PbI2 (R-3m): calculated and measured properties

Volume: calculated: DFT (PBE) 49.56 Å³/atom | lab: 41.84 Å³/atom (diffraction)